DFT results

PbNi [No. 129]
functional: DFT-r2SCAN
mean atomic volume: 21 Å³/atom

MgLi₂SiSe₄ [No. 82]
functional: DFT-r2SCAN
shear modulus of elasticity: 16 GPa
modulus of elasticity: 42 GPa

NdTaO4 [C2/c]
functional: DFT-r2SCAN
ion-clamped dielectric constant: 4.29
lowest zone-center optical phonon frequency: 105 cm^-1
wavenumber of the highest vibrational mode at the Brillouin zone center with TO–LO splitting: 825 cm^-1
lab value: electronic permittivity 4.57 (M-type fergusonite, I2/a, ceramic, 300 K, infrared reflectivity fit)

Tl₂Ge₃S₄ [No. 164]
functional: r²SCAN+rVV10
shear modulus of elasticity: 24 GPa
modulus of elasticity: 60 GPa

K₂TeO₃ [No. 147]
functional: r²SCAN+rVV10
volumetric mass density: 3.61 g/cm^3
energy above the convex hull of competing phases: 7 meV per atom
energy of cohesion: 3.82 eV/atom

Zn₅Zr [No. 216]
functional: DFT-r2SCAN
volumetric mass density: 7.39 g/cm^3
energy above the convex hull of competing phases: 221 meV per atom
energy of cohesion: 2.21 eV/atom
density of states at the Fermi energy: 0.49 per eV per atom

Ag15ZnSiP15N32 [P1]
functional: r²SCANh
volumetric mass density: 6.23 g/cm^3

BaPtGaO [P4/nmm]
functional: DFT-r2SCAN
volumetric mass density: 9.01 g/cm^3
energy above the convex hull of competing phases: 21 meV per atom
energy of cohesion: 5.06 eV/atom
density of states at the Fermi energy: 0.19 per eV per atom

Ni2CrTh4N7 [Immm]
functional: r²SCAN+rVV10
shear modulus of elasticity: 112 GPa
modulus of elasticity: 286 GPa

Be₁₆Mg₇N₁₅ [No. 12]
functional: DFT-r2SCAN
magnetic moment per atom: 0.0 Bohr magnetons per atom

GaPt₄Ir₂Th₂ (001) [No. 12]
functional: DFT-r2SCAN
ΔE_CH₃* (r2SCAN): 0.92 eV

Ti₂₆Nd₄N₃₉ [No. 12]
functional: DFT-r2SCAN
E_form: -1.6 eV/atom